crystal  space group  case  functional  remark  result  experiment
KYTe2  R-3m  -  DFT (r2SCAN)  -  volume 35.7 A^3/atom  -
In2AlGa3N6  No. 1  -  GFN1-xTB (tight binding)  without LO-TO splitting  highest-frequency Γ mode without LO–TO splitting 509 cm^-1  -
Ga2SbS4  No. 87  ε_biax = +0.8% in the (001) plane  DFT (r2SCAN)  -  a 7.471 Å; c lattice constant 6.085 Å; volumetric mass density 3.809 g cm⁻³; nearest-neighbor distance averaged over all atoms 2.364 Å; shortest S–neighbor distance in the first coordination shell 2.296 Å; distance from sulfur to the furthest atom in its first coordination sphere 2.296 Å  -
SrZn2Al2  No. 69  -  DFT (r2SCAN)  -  mean density of states in a window of roughly ±0.4 eV centred on EF 0.360 states/eV per atom  -
Cs2CaCdSb2  No. 115  -  DFT (PBEsol)  -  second-order elastic constant C13 12.13 GPa; second-order elastic constant C33 27.53 GPa; second-order elastic constant C44 7.18 GPa; Poisson's ratio (Voigt–Reuss–Hill average) 0.265; polycrystalline longitudinal elastic wave velocity vl 2.646 km/s; polycrystalline transverse sound velocity 1.496 km/s  -
PbRhF6  R-3  -  DFT (r2SCAN)  -  mean density of states in a window of roughly ±0.2 eV centred on EF 0.696 states/eV per atom; spin polarization P close to the Fermi level -98.74 %; highest spin magnetic moment among all atomic sites 0.568 μ_B  -
Rb2InLaI6  No. 146  under 1 GPa pressure  optB86b-vdW  -  theoretical Eg 2.41 eV  -
CaO  No. 194  -  DFT-LDA  -  volume 13.1 A^3/atom  CaO (Fm-3m): volume 13.92 Å³/atom (298 K, diffraction)
LaZr3Al8  No. 156  -  DFT (r2SCAN)  -  bulk resistivity at room temperature 45.4 μΩ cm  -
Ti3Fe2Ga3  No. 189  -  BEEF-vdW  -  mean density of states in a window of roughly ±0.2 eV centred on EF 0.789 states/eV per atom  -
ordered ZnS0.25Se0.75  No. 156  -  HLE16  -  average high-frequency dielectric constant 4.894; isotropically averaged refractive index n(λ → ∞) 2.212  -
Pd2PtAl3  No. 123  -  hybrid DFT (HSE06)  -  bulk elastic modulus 176 GPa  -
SrTeF6  C2/m  -  DFT (r2SCAN)  -  lowest zone-center optical phonon frequency (negative if imaginary) -25.22 cm^-1; average high-frequency dielectric constant 2.055; isotropically averaged refractive index n(λ → ∞) 1.433  -
RbAuF6  No. 148  -  r2SCAN+D3(BJ)-ATM  -  static dielectric constant ε0 4.4  -
ordered PdAl0.5Ga0.5  No. 123  -  DFT-LDA  -  theoretical Eg 0.00 eV  -
VWCN  Amm2  -  DFT (r2SCAN)  -  ΔHf -0.68 eV/atom  -